Computed values

With r2SCAN meta-GGA, we obtain for orthorhombic Au1 Ca1 Cd1 [Pnma, no. 62] a volume of 23.5 Å³ per atom.

Calculations on monoclinic Cs2 S4 Se1 [C2/m, no. 12] with r²SCAN+rVV10 yield a volume of 30.2 Å³ per atom.

Calculations on monoclinic Cs1 Hf1 K1 Se3 [C2/c, no. 15] with r²SCAN+rVV10 yield a volume of 34.0 Å³ per atom.

With r²SCAN+U, we obtain for tetragonal potassium hexafluoronickelate(III) (K₃NiF₆) [I4/m, no. 87] a volume of 15.6 Å³ per atom.

Calculations on orthorhombic Fe1 Ir1 Si1 [Pnma, no. 62] with r2SCAN meta-GGA yield a volume of 12.7 Å³ per atom.

Calculations on Zr5TiZn6 [Cmmm] with r2SCAN meta-GGA yield a volume of 17.8 Å³ per atom.

Calculations on tetragonal As3 Ca1 Cu4 [P4/mmm, no. 123] with r2SCAN meta-GGA yield a volume of 16.7 Å³ per atom.

Calculations on CsFeSbCl6 [C2] with r²SCAN+U+rVV10 yield a volume of 33.0 Å³ per atom.

With r²SCAN+U+rVV10, we obtain for monoclinic Br6 Cs1 Mg1 V1 [C2, no. 5] a volume of 35.2 Å³ per atom.

With r2SCAN meta-GGA, we obtain for orthorhombic Hf1 Mn1 Si1 [Pnma, no. 62] a volume of 15.6 Å³ per atom.

In experiments on Co2 Sc1 Sn1 (Fm-3m), the volume is 14.81 Å³/atom (diffraction). With r2SCAN meta-GGA, we obtain for hexagonal Co2 Sc1 Sn1 [P6₃/mmc, no. 194] a volume of 15.7 Å³ per atom.

Calculations on monoclinic Br6 O10 Pb13 [C2/c, no. 15] with r2SCAN meta-GGA yield a volume of 24.9 Å³ per atom.